crystal, space group, case, functional, remark, result, expt.
Ba₂NdSbO₆, "R3̄, rhombohedral", -, GGA-PBE, -, largest spin moment on one atom 2.970 μB, -
zeta phase FeZn₁₃, -, +1.5% shear strain between [100] and [010], PET-OMat-S (machine-learned potential), -, energy relative to the unstrained cell 0.443 meV/atom; shear stress 0.674 GPa, -
H₂SeO₄, "P2₁2₁2₁, orthorhombic", +0.5% uniaxial strain along [010], r²SCAN+rVV10, -, theoretical band gap 4.2 eV, -
CdHg₂Zn₂S₅, "Imm2, orthorhombic", -0.75% biaxial strain in the (010) plane, r²SCAN, -, "hole mass (harmonic mean over directions) 0.327 m_e; energy relative to the unstrained cell 0.869 meV/atom; mean in-plane stress, positive in tension -0.724 GPa", -
HgBr (mercurous bromide), "I4/mmm, tetragonal", "+1.6% uniaxial strain along [100], other dimensions held", r²SCAN+D3(BJ), -, mean electron effective mass 0.36 electron masses, -
Hf₄NbC₅, "R3̄m, rhombohedral", -, SevenNet-0 (machine-learned potential), -, elastic constant C44 181.6 GPa, -
TiSiO₄ (titanium orthosilicate), "P2, monoclinic", +1.5% uniaxial strain along [001], rigid-ion Morse (force field), -, "energy relative to the unstrained cell 0.625 meV/atom; uniaxial stress, positive in tension 0.921 GPa", -
Hg₂Sb₂Te₅, "P3m1, trigonal", P3m1 order with 29% unlike pairs, PBE+D3(BJ), -, density of states within about 0.4 eV of the Fermi level 0.405 states/eV per atom, -
HfZr₂N₃, "I4/mmm, tetragonal", -, PET-OMat-S (machine-learned potential), -, volume 12 Å³ per atom, -
cubic germanium selenide, -, -, GGA-PBEsol, -, volume 21 Å³ per atom, GeSe (Pnma): volume 22.57 Å³/atom (diffraction)
ReSSe, "P6̄m2, hexagonal", -, PBE+D3(BJ), -, lattice constant a 3.152 Å; lattice constant c 12.37 Å; density 9.281 g/cm³; mean distance to the nearest neighbour 2.466 Å, -
Ge₂Sb₂Te₅ (GST), "Cm, monoclinic", -, PET-MAD-S 1.6 (machine-learned potential), -, volume 32 Å³ per atom, -
Ba₂SnTiO₆, "P4/mmm, tetragonal", on the lattice of Pb2SnTiO6, GGA-PBE, doubtful, hole mass (harmonic mean over directions) 1.113 m_e, -
WSiC₂, "P3m1, trigonal", -, GGA-PBEsol, -, volume 11 Å³ per atom, -
Zr3Si3N8, Imm2, -, optB88-vdW, -, theoretical band gap 1.0 eV, -
SnSiC₂, "P6₃mc, hexagonal", -, GGA-PBEsol, -, mean electron effective mass 0.35 electron masses, -
Pb₂GeSe₃, "P3̄m1, trigonal", +3.6% shear strain between [0001] and [1-100], DFT-LDA, -, energy relative to the unstrained cell 5.785 meV/atom; shear stress 2.037 GPa, -
In₂O₃ (indium oxide), "R3m, rhombohedral", -, GGA-PBE, -, volume 14 Å³ per atom, In2O3 (R-3c): volume 12.61 Å³/atom (diffraction)
DyTaO4, P2/c, -, revTPSS, -, largest spin moment on one atom 4.679 μB, -
SnVS₄, -, free-standing 2D crystal, LDA (VWN), -, net magnetic moment 0.1 μB per atom, -
TiNbN2, Pmm2, -, vdW-DF-cx, -, volume 10 Å³ per atom, -
FePt₂Ni, "Pmmm, orthorhombic", -, EAM (force field), without LO-TO splitting, highest zone-center phonon frequency 240 cm⁻¹, -
AuSb₂ (gold diantimonide), "Fm3̄m, cubic", -, GGA-PBEsol, -, mean Fermi velocity 11.40 10⁵ m/s; elastic constant C11 96.97 GPa; elastic constant C12 77.12 GPa; elastic constant C44 -5.59 GPa, -
Al₂S₃ (aluminum sulfide), "Cc, monoclinic", -1.5% biaxial strain in the (001) plane, MACE-MPA-0+D3(BJ) (machine-learned potential), -, volume 21 Å³ per atom, -
Ge₂Si₃, "R3m, rhombohedral", "+3% biaxial strain in the (0001) plane, other dimensions held", Tersoff (force field), -, "energy relative to the unstrained cell 24.73 meV/atom; mean in-plane stress, positive in tension 5.877 GPa", -
HfZrTi2O8, Pm, -1.5% uniaxial strain along [010], GGA-PBEsol, -, mean electron effective mass 1.83 electron masses, -
InGaN2, P3m1, -2.4% biaxial strain in the (0001) plane, GGA-PBEsol, doubtful: the gap is so narrow that the bands may be inverted, hole mass (harmonic mean over directions) 0.139 m_e, -
BP (boron phosphide), "Fmm2, orthorhombic", -, DFT-LDA, -, energy relative to the P63/mmc structure 9.04 meV/atom, -
BaPtGe, "P6̄m2, hexagonal", -, TPSS, -, volume 26 Å³ per atom, BaPtGe (P213): volume 25.59 Å³/atom (diffraction)
Ni3Fe, I4/mmm, -, r²SCAN, -, net magnetic moment 1.2 μB per atom, Ni3Fe (Pm-3m): saturation moment per atom 1.183 μB (magnetic induction)
Pt₂Ni₂GeSi₃, "Pm, monoclinic", +1.6% biaxial strain in the (100) plane, DFT-LDA, -, density of states within about 0.2 eV of the Fermi level 0.375 states/eV per atom, -
enargite (Cu₃AsS₄), -, -1.5% biaxial strain in the (001) plane, vdW-DF2, -, "energy relative to the unstrained cell 3.356 meV/atom; mean in-plane stress, positive in tension -1.796 GPa", -